First-principles data

Q: What does PET-OMat-S (machine-learned potential) give for ordered W₀.₅Mo₀.₅GeSi [C2/m, no. 12] (remark: without LO-TO splitting)?
A: The top zone-centre optical mode is 372 1/cm.

Task: estimate the PBE result for the (110) surface of B2 KCl [Pm-3m] (8.1 Å film).
Answer: surface formation energy 0.18 J/m²
As measured, KCl (Fm-3m) has a surface energy of 0.11 J/m² (298 K).

Task: estimate the PBE result for the MgZn₂Se₃ (010) surface [Imm2, no. 44] (12.2 Å thin film).
Answer: EA 4.00 eV

Task: estimate the PBE result for the (11-20) surface of TaSiC2 [R3m] (9.6 Å film).
Answer: density of electronic states g(E) within roughly 0.2 eV on either side of the Fermi level 0.250 states/eV per atom

Q: What does PET-OMat-S (machine-learned potential) give for cubic Laves phase lanthanum dialuminide [Fd3̄m, no. 227]?
A: The mean atomic volume is 22.6 Å3/atom.

Task: estimate the WC result for Sn substituting for Nb (site 1 of 2) in NaLiNb2O6 [R3] (1 in 8) (remark: doubtful: it includes the strain energy of another functional's geometry).
Answer: substitution energy E_sub 6.61 eV

Task: estimate the PBEsol result for C54 TiSi2 [Fddd].
Answer: E_f -0.67 eV atom⁻¹
Measurements on it find a formation enthalpy of -42.9 kcal/mol (298 K).

Task: estimate the LDA result for a slab model of the (0001) surface of niobium disilicide (NbSi₂) (approximately 9 Å thick, with Ti on the outermost Nb sites).
Answer: density of electronic states g(E) within roughly 0.2 eV on either side of the Fermi level 0.768 states/eV per atom

Q: What does HSE03 give for VSe [P63/mmc] (remark: not the ground state)?
A: The calculated energy band gap is 0.00 eV.

Q: What does PBEsol give for the Ti₂HfCN₂ (110) surface [I4/mmm, no. 139] (6.6 Å thin film)?
A: The mean nearest-neighbour distance is 2.082 Å, the distance between the top and bottom atomic planes of the slab is 4.577 Å and the separation of the closest pair of atoms is 1.990 Å.

Task: estimate the r2SCAN result for paratellurite (tellurium(IV) oxide) (remark: doubtful: it includes the strain energy of another functional's geometry).
Answer: E_f -1.12 eV atom⁻¹
Experimentally, TeO2 (P43212) has a formation enthalpy of -321.6 kJ/mol (combustion calorimetry).

Q: What does PBEsol give for CrPtTe₂ [P3̄m1, no. 164]?
A: The magnetic moment per atom is 0.79 μB/atom.

Q: What does PBE give for the (112̄0) facet of distrontium nitride (Sr₂N) [R3̄m, no. 166] (3.8 Å thin film)?
A: The workfunction is 1.79 eV.

Q: What does PBEsol give for the germanium disulphide-II (110) surface (5.9 Å thin film)?
A: The surface formation energy is 0.61 J/m².

Q: What does PBEsol0 give for neutral La on the Mg site (La_{Mg}) in Mg₃La₃TlGa₂ [P3, no. 143] (supercell of 27 atoms)?
A: The highest spin moment of any atom is 0.167 μB.

Q: What does PBE give for Fe₆Co₄NiPd [I4/mmm, no. 139]?
A: The density of electronic states g(E) within roughly 0.4 eV on either side of the Fermi level is 0.846 states/eV per atom, the spin polarisation near the Fermi level is -59.75 %, the highest spin moment of any atom is 2.817 μB and the mixing energy relative to Fe₃Co₂Ni and Fe₃Co₂Pd in the P4/mmm structure is 9.312 meV atom⁻¹.

Q: What does PET-OMAD-S (machine-learned potential) give for the NaSbTe₂ (112̄0) surface [P3m1, no. 156] (10.4 Å thin film) (remark: doubtful: the cells may differ in a second way, such as a distortion that only some of them made, so their differences needn't come from the stated change)?
A: The surface formation energy is 0.08 J/m².

Q: What does PET-MAD-S 1.6 (machine-learned potential) give for the δ-tungsten mononitride (112̄0) surface [P6̄m2, no. 187] (8.5 Å thin film)?
A: The surface formation energy is 1.88 J/m².

Q: What does PBE+D3(BJ) give for the ordered Ga₀.₆Al₀.₄As (112̄0) surface [R3m, no. 160] (6.1 Å thin film)?
A: The EA is 4.70 eV.

Q: What does PBEsol give for the (010) facet of iridium sesquiselenide (Ir₂Se₃) [Pbcn, no. 60] (9.5 Å thin film)?
A: The mean nearest-neighbour distance is 2.419 Å, the distance between the top and bottom atomic planes of the slab is 8.990 Å and the separation of the closest pair of atoms is 2.375 Å.

Task: estimate the PBE+D3(BJ) result for a freestanding sheet of cadmium dichloride (CdCl₂) [R3̄m, no. 166] (4-layer).
Answer: ionization energy 7.94 eV

Task: estimate the PBE result for a (100) film of SiO2 (about 13 Å thick).
Answer: ionization energy 8.56 eV

Task: estimate the LDA result for Zn substituting for Cu in CuInO2 [C2/m] (under +0.75% of biaxial strain in the (11-20) plane, 1 in 9) (remark: doubtful: it includes the strain energy of another functional's geometry).
Answer: substitution energy E_sub -0.34 eV

Task: estimate the LDA result for a freestanding sheet of MoPBr (remark: doubtful).
Answer: ionization energy 3.71 eV

Q: What does HSE06@PBE give for LuIn3Al4O12 [R3]?
A: The calculated energy band gap is 4.34 eV.

Task: estimate the r2SCAN result for a neutral H interstitial in Pb2HfTiO6 [I4mm] (30-atom cell) (remark: doubtful).
Answer: total magnetic moment per cell 0.122 μB and highest spin moment of any atom 0.275 μB

Task: estimate the PBEsol result for ordered SrZr₀.₅Ti₀.₅O₃ [I4/m, no. 87].
Answer: mean atomic volume 12.7 Å3/atom

Q: What does PBE give for a neutral Cd vacancy in CdZn3O4 [P3m1] (32-atom cell, from the pure elements)?
A: The formation energy E_f is 4.20 eV.

Task: estimate the PET-OMat-S (machine-learned potential) result for the CsCl-type IrAl (110) surface (6.3 Å thin film).
Answer: surface formation energy 1.89 J/m²

Task: estimate the MACE-MPA-0 (machine-learned potential) result for a substitutional S impurity at the N site (S_{N}) in Ta₂NbN₃ [P6̄, no. 174] (1/18 substitution).
Answer: substitution energy E_sub 2.07 eV

Task: estimate the PBEsol result for HfZrTi6Si8 [Cmmm].
Answer: mean atomic volume 14.9 Å3/atom

Task: estimate the PBE result for the B31 nickel monosilicide (100) surface (5.1 Å thin film).
Answer: workfunction 4.91 eV
As measured, NiSi (Pnma) has a work function of 4.84 eV.